Simulation summary

trigonal Zn₃HgCd₂Te₆ (P3m1, no. 156) by MACE-MPA-0+D3(BJ) (machine-learned potential) => volume 32 Å³/atom
ellisite (Tl3AsS3) (R3m), at 6 GPa by rSCAN => volume 23 Å³/atom [expt.: Tl3AsS3 (R3m) at ambient pressure: volume = 26.41 Å³/atom (diffraction)]